r2SCAN gives LiB6C (space group Amm2) a density of 2.34 g/cm³, an energy above competing phases of -35 meV/atom and a cohesive energy of 6.07 eV/atom.
r2SCAN+U gives Mn4V2O9 (space group P-3c1, No. 165) a largest atomic moment of 4.12 μB, a magnetisation of 0.00 T and a lead of parallel spins over the best other order of -13.8 meV per magnetic atom.
r2SCAN+rVV10 predicts that SiS2 (space group C2/c, No. 15) has a volume of 23.2 Å³ per atom. Experiment gives SiS2 (I-42d) a volume of 21.34 Å³/atom (diffraction).
r2SCAN+U+rVV10 gives MnCrHfO7 (space group R-3, No. 148) a volume of 12.3 Å³ per atom.